Computed values

HSE06 hybrid DFT run on SeO2 (space group Pmc21), Pb substituting for Se (site 2 of 2), 6.25% Pb (remark: doubtful) finished: computed widest gap in the density of states around EF = 1.967 eV
HISS run on Ruddlesden-Popper Sr2TiO4 (space group I4/mmm) finished: computed widest gap in the density of states around EF = 4.343 eV, computed HOMO-LUMO gap = 4.343 eV; vs experiment: band gap 3.52 eV (powder, 295 K, diffuse reflectance)
r2SCAN+D3(BJ)-ATM run on Ba3SrTa2O9 (space group P-3m1, No. 164) finished: computed widest gap in the density of states around EF = 3.979 eV, computed HOMO-LUMO gap = 3.979 eV
DD-PBE0 run on Ba3Ti2PbO9 (space group P-3m1, No. 164), neutral oxygen vacancy (next to 2 Ti), 30 atoms/cell finished: computed widest gap in the density of states around EF = 3.399 eV, computed HOMO-LUMO gap = 3.399 eV
GW (G₀W₀@r2SCAN) run on Th2S3-type Ti2O3, hafnium incorporated on the titanium sublattice (site 2 of 2), x_Hf = 6.25% (remark: doubtful) finished: computed widest gap in the density of states around EF = 0.605 eV, computed HOMO-LUMO gap = 0.605 eV; vs experiment: undoped Ti2O3 (phase not stated): band gap 0.2 eV (semiconducting phase below 390 K)
GW (G₀W₀@r2SCAN) run on 1T-PtS2, hafnium incorporated on the platinum sublattice, sublattice concentration 1/9 finished: computed widest gap in the density of states around EF = 1.629 eV, computed HOMO-LUMO gap = 1.629 eV; vs experiment: undoped PtS2 (P-3m1): band gap 0.7 eV (powder, quoted from Hulliger)
HSE06 hybrid DFT run on SrAs (space group Immm, No. 71) finished: computed widest gap in the density of states around EF = 0.406 eV, computed HOMO-LUMO gap = 0.406 eV
HLE17 run on GeSe2 (space group I-42d, No. 122), neutral selenium vacancy, 30 atoms/cell finished: computed widest gap in the density of states around EF = 1.271 eV, computed HOMO-LUMO gap = 1.271 eV; vs experiment: undoped GeSe2 (amorphous): optical gap 2.25 eV
DD-r2SCANH run on In3Al5PAs7 (space group Pm, No. 6), neutral indium vacancy (site 2 of 3), 32 atoms/cell finished: computed widest gap in the density of states around EF = 1.243 eV, computed HOMO-LUMO gap = 0.000 eV
HSE06 hybrid DFT run on NaAgTl2F6 (space group R3, No. 146), bromine incorporated on the fluorine sublattice (2-fold site), sublattice concentration 1/18 finished: computed widest gap in the density of states around EF = 3.346 eV, computed HOMO-LUMO gap = 3.346 eV
HSE06 hybrid DFT run on LiGaI4 (space group I-4, No. 82), neutral gallium vacancy, 48 atoms/cell (remark: doubtful) finished: computed widest gap in the density of states around EF = 1.269 eV
SCAN0 run on AgPd2AuO4 (space group P2/m, No. 10), neutral oxygen vacancy (4-fold site), 24 atoms/cell (remark: doubtful) finished: computed widest gap in the density of states around EF = 0.789 eV
SCAN run on marcasite FeS2 finished: computed widest gap in the density of states around EF = 1.534 eV, computed HOMO-LUMO gap = 1.534 eV
HLE16 run on ZrS2I2 (space group C2/m, No. 12), neutral zirconium vacancy, 30 atoms/cell finished: computed widest gap in the density of states around EF = 0.567 eV, computed HOMO-LUMO gap = 0.135 eV
r2SCAN meta-GGA run on Sn2NiF6, gallium incorporated on the nickel sublattice in a sheet, sublattice concentration 1/4 finished: computed widest gap in the density of states around EF = 2.179 eV, computed HOMO-LUMO gap = 0.000 eV
r2SCAN meta-GGA run on In2AlSb3 (space group Cm, No. 8), tin incorporated on the indium sublattice, sublattice concentration 1/10 finished: computed widest gap in the density of states around EF = 0.416 eV, computed HOMO-LUMO gap = 0.000 eV
r2SCAN meta-GGA run on Bi2Si3O9 (space group P63/m, No. 176), gold incorporated on the silicon sublattice, sublattice concentration 1/6 finished: computed widest gap in the density of states around EF = 2.478 eV, computed HOMO-LUMO gap = 0.427 eV
DFT-LDA run on Cd2HgAsI3 (space group Pm, No. 6), indium incorporated on the cadmium sublattice (site 2 of 2), sublattice concentration 1/8 finished: computed widest gap in the density of states around EF = 0.786 eV, computed HOMO-LUMO gap = 0.000 eV
DFT-LDA run on IrAlF6 (space group R-3, No. 148) finished: computed widest gap in the density of states around EF = 1.962 eV, computed HOMO-LUMO gap = 1.962 eV
r2SCAN+D3(BJ)-ATM run on BiBO3 (space group P21/c, No. 14), hafnium incorporated on the bismuth sublattice, sublattice concentration 1/8 finished: computed widest gap in the density of states around EF = 1.981 eV, computed HOMO-LUMO gap = 1.174 eV
HISS run on LiFeSiO4 (space group Pc, No. 7), neutral oxygen vacancy (site 2 of 4), 28 atoms/cell (remark: doubtful) finished: computed widest gap in the density of states around EF = 2.680 eV
r2SCAN meta-GGA run on AgCd2InS4 (space group Cm), Br substituting for S (next to 1 Ag, 1 Cd and 2 In), 1 in 16 finished: computed widest gap in the density of states around EF = 0.438 eV, computed HOMO-LUMO gap = 0.000 eV
RS-DDH run on H6CdI2C2N2O2 (space group P-1), neutral I vacancy, 30-atom cell (remark: doubtful) finished: computed widest gap in the density of states around EF = 2.070 eV
RS-DDH run on AgBC4N4 (space group P-43m, No. 215), ruthenium incorporated on the silver sublattice, sublattice concentration 1/4 finished: computed widest gap in the density of states around EF = 5.045 eV, computed HOMO-LUMO gap = 5.045 eV, net spin magnetization integrated over the cell = 3 μB, maximum site-projected spin moment = 1.942 μB
HSE06 hybrid DFT run on zero-dimensional perovskite Cs4PbBr6, gallium incorporated on the lead sublattice, sublattice concentration 1/4 finished: computed widest gap in the density of states around EF = 2.151 eV, computed HOMO-LUMO gap = 1.048 eV, net spin magnetization integrated over the cell = 1 μB, maximum site-projected spin moment = 0.394 μB; vs experiment: undoped Cs4PbBr6 (R-3c): optical gap 3.94 eV (single crystal, 295 K, optical absorption)
HSE06 hybrid DFT run on Sc2In3GaN6 (space group Cm, No. 8), phosphorus incorporated on the nitrogen sublattice (site 6 of 6), sublattice concentration 1/24 finished: computed widest gap in the density of states around EF = 1.672 eV, computed HOMO-LUMO gap = 1.672 eV
HISS run on InSb (space group P3m1, No. 156) finished: computed widest gap in the density of states around EF = 0.840 eV, computed HOMO-LUMO gap = 0.840 eV; vs experiment: InSb (ZnS type, F-43m): band gap 0.17 eV (298 K)
r2SCAN meta-GGA run on K2Li2HfSe4 (space group C2/m), neutral K vacancy, 27-atom cell finished: computed widest gap in the density of states around EF = 1.530 eV, computed HOMO-LUMO gap = 0.000 eV
WC run on Pb2ZrTiO6 (space group R3m), In substituting for Pb (site 2 of 2), 1 in 8 (remark: doubtful) finished: computed widest gap in the density of states around EF = 0.859 eV
PBEsol0 run on LiNbO3-type LiTaO3, phosphorus incorporated on the oxygen sublattice, sublattice concentration 1/24 finished: computed widest gap in the density of states around EF = 2.468 eV, computed HOMO-LUMO gap = 2.468 eV, net spin magnetization integrated over the cell = 1 μB, maximum site-projected spin moment = 0.419 μB; vs experiment: undoped LiTaO3 (R3c): band gap 4.8 eV (powder, UV-vis diffuse reflectance)
HSE06 hybrid DFT run on monoclinic BaCO3 (space group P21/m, No. 11), boron incorporated on the carbon sublattice, sublattice concentration 1/8 finished: computed widest gap in the density of states around EF = 4.244 eV, computed HOMO-LUMO gap = 2.056 eV, net spin magnetization integrated over the cell = 1 μB, maximum site-projected spin moment = 0.364 μB
HSE06 hybrid DFT run on Rb4Sn2Te9I (space group P1), far pair finished: computed widest gap in the density of states around EF = 0.882 eV, computed HOMO-LUMO gap = 0.882 eV